Compound	Symmetry	Functional	V/N [Å³ per atom]	measured
WC-type molybdenum mononitride	-	PET-OMAD-S (machine-learned potential)	10	MoN (P63mc): volume 10.01 Å³/atom (diffraction)
ScZn<sub>3</sub>	No. 194	GGA-PBEsol	16	-
L10 CoPt	No. 123	GGA-PBE	13	volume 13.34 Å³/atom (diffraction)
SrCaOsH<sub>6</sub>	No. 216	GGA-PBE	12	-